Simulation summary

compound	symmetry	observed	functional	volume [Å³/atom]
ordered W0.5Mo0.5S2	P-6m2	-	r2SCAN+rVV10	18.1
Zn2InPS2	Cmc21	-	r2SCAN+rVV10	21.4
MgThV2O8	P21	-	r2SCAN+U	13.5
K2TaSbO6	P4/mmm	-	HSE06	12.5
Ta2MoO8	Cmm2	-	r2SCAN+rVV10	11.8
MgGa2S4	R-3m	MgGa2S4 (C2/c): volume 20.81 Å³/atom (diffraction)	HSE06+D3	20.0
Cu2Nb4O11	Cc	-	r2SCAN+U	12.4
Pt3AuO6	Cmmm	-	r²SCAN	11.8
Ga4Al4P6S3	Cmc21	-	r2SCANh	21.0
LiMgNiBi	F-43m	-	HSE06	16.7
CuAg2Zn3	P4/mmm	-	r²SCAN	14.5
Ba2Te7O16	C2	-	HSE06	18.6
Na4NiO3	Cc	-	r2SCAN+U	14.4
Be7B	Fm-3m	-	PBEsol	7.6
Re4Os2Ir	P63/mmc	-	r²SCAN	14.4
Hg4As6O11	C2/c	-	r2SCAN+rVV10	18.3